Computed values

Q: What does PBEsol give for neutral C in an interstitial position in rhodium monoboride (#194) (32-site supercell)?
A: The largest shift of a host atom is 0.319 Å.

Q: What does PBE give for a (010)-oriented aluminum tantalate surface (#60) (11.3 Å thick film)?
A: The computed band gap is 3.29 eV.

Q: What does PBEsol give for a (010)-oriented BaSr surface (#65) (13.4 Å thick film)?
A: The surface energy is 0.39 J/m2.

Task: estimate the HSE06@PBE result for a sheet of SnGeBi₄Te₈ (#12) (2-layer).
Answer: computed smallest direct gap 0.877 eV

Task: estimate the PBEsol result for Sb substituting for Pb in a sheet of PbBr2 (25% Sb).
Answer: net spin moment of the cell 1 μB and largest spin moment on one atom 0.325 μB

In experiments on SiO2 (amorphous), the mean surface energy is 0.259 J/m² (296 K, heat of solution).
Q: What does AM05 give for a (110)-oriented silica surface (#82) (18.8 Å thick film) (remark: doubtful: it includes the strain energy of another functional's geometry)?
A: The surface energy is 1.71 J/m2.

In experiments on AlCo (Pm-3m), the Debye temperature is 630 K (calorimetric, adiabatic low-temperature calorimetry). In experiments on AlCo (B2, Pm-3m), the Young's modulus is 300 GPa (250 K).
Q: What does EAM (force field) give for AlCo (#123)?
A: The shear modulus (Hill average) is 106.6 GPa, the Young's modulus (Hill average) is 260.8 GPa, the Poisson's ratio (Hill average) is 0.223, the longitudinal speed of sound in a polycrystal is 6.772 km/s, the transverse speed of sound in a polycrystal is 4.043 km/s and the elastic Debye temperature is 600.2 K.

Q: What does PET-OMat-S+D3(BJ) (machine-learned potential) give for neutral interstitial Ga in Ga₂CS (#8) (biaxial ε_∥ = +3.6%, (10-10) plane in the ordered lattice's basis, cell size 32 atoms, μ_i at pure-element values)?
A: The defect formation energy is 2.20 eV.

Q: What does PBEsol give for Cd substituting for Li (9-fold site) in hexagonal Li3Sb (P63/mmc) (1 in 18)?
A: The substitution energy is 1.22 eV.

Q: What does PBEsol give for F replacing O in YAuO₂ (#194) (biaxial ε_∥ = -1.5% on (0001), doping level 1/16) (remark: doubtful: the moment doesn't fit the electron count, so bands are partly filled on this k-mesh)?
A: The computed widest gap near the Fermi level is 1.341 eV and the computed gap between filled and empty levels is 0.000 eV.

Q: What does PBEsol give for a (11-20)-oriented SnGe₃ surface (#160) (slab thickness 4.2 Å, H-passivated)?
A: The ionization energy is 4.92 eV.

Task: estimate the WC result for In4GaBP3As3 (Cm).
Answer: computed band gap 0.15 eV

Q: What does PET-MAD-S 1.6 (machine-learned potential) give for a (001)-oriented PtSn₄ surface (#68) (12.8 Å thick film)?
A: The surface energy is 0.60 J/m2.

Experiment gives Bi2Se2Te (R-3m) a formation enthalpy of -128 kJ/mol.
Task: estimate the PBE+D3(BJ) result for skippenite (Bi2Se2Te) (R-3m).
Answer: energy of formation -0.31 eV/atom

Task: estimate the PBE result for Sc₂InN₃ (#164).
Answer: volume 12.0 Å³/atom

Q: What does PET-OMat-S (machine-learned potential) give for ZrPtSi₂ (#31)?
A: The volume is 15.9 Å³/atom.

Task: estimate the PBEsol result for a neutral Al monovacancy in Ti₃AlN₄ (#215) (32-site supercell).
Answer: density of states within about 0.4 eV of the Fermi level 0.493 states/eV per atom

Task: estimate the PBEsol+D3(BJ) result for the (010) surface of Cd2ZnS2Se (Imm2) (18.2 Å film) (remark: doubtful: it includes the strain energy of another functional's geometry).
Answer: surface energy 0.75 J/m2

Task: estimate the rev-vdW-DF2 result for a sheet of Mn₂P₂S₃Te₃ (#8) (1-layer).
Answer: density of states within about 0.2 eV of the Fermi level 0.350 states/eV per atom, spin polarisation near the Fermi level 43.43 % and largest spin moment on one atom 3.966 μB

Task: estimate the PW91 result for a (0001)-oriented SrCd₂P₂ surface (#164) (7.3 Å thick film).
Answer: ionization energy 4.22 eV

Q: What does HSE06@PBE give for Ga4Al2PAs5 (P3m1)?
A: The computed widest gap near the Fermi level is 1.544 eV and the computed gap between filled and empty levels is 1.544 eV.

Task: estimate the HSE06@PBE result for a sheet of WTeS (#12) (2-layer).
Answer: computed smallest direct gap 1.534 eV

Task: estimate the PBEsol result for a (001)-oriented diiron arsenide surface (#129) (17.3 Å thick film).
Answer: net moment 1.07 μB/atom

Q: What does r2SCAN give for Bi replacing Ge (site 2 of 2) in GeSi₂N₄ (#6) (doped with 12.5% bismuth)?
A: The net spin moment of the cell is 1 μB and the largest spin moment on one atom is 0.179 μB.

Task: estimate the SevenNet-l3i5+D3(BJ) (machine-learned potential) result for CdInAlO4 (R3m).
Answer: shear modulus (Hill average) 34.55 GPa, Young's modulus (Hill average) 96.56 GPa, elastic constant C11 208.4 GPa, elastic constant C12 118.1 GPa, elastic constant C13 122.3 GPa and elastic constant C33 290.1 GPa

Q: What does WC give for a (110)-oriented CuAu-type NiPt surface (5.7 Å thick film)?
A: The work function is 5.30 eV.

Q: What does PBEsol give for a (110)-oriented GeNiSi surface (#216) (7.8 Å thick film)?
A: The computed band gap is 0.00 eV.

Q: What does PBE give for NaLiTaNbO₆ (#146)?
A: The hole mass (harmonic mean over directions) is 2.916 m_e and the energy of mixing from Li2TaNbO6 and Na2TaNbO6 in the R3 structure is 16.59 meV/atom.

Task: estimate the MACE-MPA-0 (machine-learned potential) result for the (10-10) surface of MnPdGe (P-62m) (10.1 Å film).
Answer: surface energy 1.24 J/m2

Task: estimate the PET-OMAD-S (machine-learned potential) result for a neutral N monovacancy (next to 2 Nb and 4 Ta) in TaNbN₂ (#51) (32-atom supercell, elemental reference states).
Answer: defect formation energy 2.31 eV

Q: What does rev-vdW-DF2 give for MoWN₂ (#187)?
A: The density of states within about 0.2 eV of the Fermi level is 0.535 states/eV per atom and the mean Fermi velocity is 6.180 10⁵ m/s.

Q: What does MACE-MPA-0 (machine-learned potential) give for Cl replacing Se in Cd₂SeTe (#156) (1-in-9 replacement)?
A: The substitution energy is -0.14 eV.